First-principles data

Within MACE-MPA-0 (machine-learned potential), CaAg2GaS4 in I-42m is found to have an average volume per atom of 21.3 Å³/atom.
Within r2SCAN meta-GGA, orthorhombic NiGe in Pnma (+3% uniaxial strain along [010]) is found to have a room-temperature resistivity of 11.2 micro-ohm cm. When NiGe (Pnma) is measured, the resistivity is 22 μΩ cm (film, 295 K).